Simulation summary

Calculations on TiSiS4 (C2/m) with hybrid DFT (HSE06) yield a calculated band gap of 1.49 eV.

With DFT (r2SCAN), we obtain for LaCuOTe (P4/nmm) a calculated band gap of 1.49 eV. In the lab, it shows a band gap of 2.4 eV (powder, optical measurement).

With hybrid DFT (HSE06), we obtain for the barium calcium titanium oxide Ba2CaTi3O9 (Pmm2) a calculated band gap of 3.47 eV.

Calculations on the lithium gold selenide Li3AuSe2 (R-3c) with r²SCAN+rVV10 yield a calculated band gap of 2.58 eV.

Calculations on CsLi2PS4 (I-42m) with GW (G₀W₀@r²SCAN) yield a calculated band gap of 4.55 eV.

Calculations on the cesium iridium lead hydride CsIrPbH6 (R3m) with DFT (r2SCAN) yield a calculated band gap of 2.36 eV.

Calculations on the lithium beryllium oxide Li6BeO4 (Pban) with DFT (r2SCAN) yield a calculated band gap of 6.29 eV.

Calculations on Be3ZnPo4 (I-42m) with hybrid DFT (HSE06) yield a calculated band gap of 1.85 eV.